Simulation summary

## BiPbZn2 (Pm)
PET-OMat-S (machine-learned potential) results
remark: doubtful
volume per atom: 24.5 Å³ per atom

## ordered Sc0.5Al0.5N (P3m1), +3.6% axial strain in the [11-20] direction
GGA-PBE results
computed lowest direct band-gap energy E_dir: 3.114 eV

## ordered Ga1.5In0.5O3 (Cm)
SevenNet-l3i5 (machine-learned potential) results
volume per atom: 11.9 Å³ per atom

## InKCs2I6 (Fm-3m), -2.4% (001) biaxial strain
r²SCAN results
average electron effective mass: 0.36 mₑ

## ordered Ga0.5Al0.5As0.5Sb0.5 (P3m1), +0.8% axial strain in the [0001] direction
GGA-PBE results
lowest optical-branch frequency at the BZ center (negative for an imaginary mode): 51.20 cm⁻¹

## ReBaO3 (Pm-3m), +0.5% (111) biaxial strain
GGA-PBE results
mean density of states in a window of roughly ±0.2 eV centred on EF: 0.613 states/eV per atom
E_strain: 0.611 meV/atom
avg. in-plane stress (+ = tension): 1.501 GPa

## Al3Ga2InN6 (P31m)
GGA-PBE results
computed lowest direct band-gap energy E_dir: 2.019 eV

## InYO3 (R32)
GGA-PBE results
density: 5.936 g/cm³
⟨dNN⟩: 2.200 Å
unit-cell parameter a: 5.668 Å
lattice constant c: 15.18 Å
⟨dNN⟩ (In site, 6-fold coordination): 2.242 Å

## C54 TiSi2, +1.5% axial strain in the [010] direction
GGA-PBEsol results
volume per atom: 14.0 Å³ per atom
experiment: unstrained TiSi2 (Fddd): volume = 14.14 Å³/atom (diffraction)

## LiGaS2 (P21), +1.2% uniaxial strain along [100]
GGA-PBEsol results
E_strain: 0.397 meV/atom
tension-positive uniaxial stress: 0.612 GPa

## B3NSb2 (P3m1)
revTPSS results
mean density of states in a window of roughly ±0.4 eV centred on EF: 0.182 states/eV per atom

## Zr2MoSnTe8 (P2/m)
WC results
net spin moment: 0.08 Bohr magnetons per atom

## ordered Hg0.75Zn0.25Te (P-4m2), +2.4% (001) biaxial strain
LDA results
volume per atom: 32.3 Å³ per atom

## MnNi2Co (P2/m)
LDA results
net spin moment: 1.01 Bohr magnetons per atom

## CuK2Sb (Cmcm), +2% (001) biaxial strain
GGA-PBE results
harmonic mean of the directional hole effective masses: 1.328 mₑ
E_strain: 2.368 meV/atom
avg. in-plane stress (+ = tension): 0.578 GPa

## zinc-blende CdSe (F-43m)
GW (G0W0 from PBE) results
computed VBM–CBM gap: 1.26 eV
experiment: band gap = 1.67 eV (zincblende)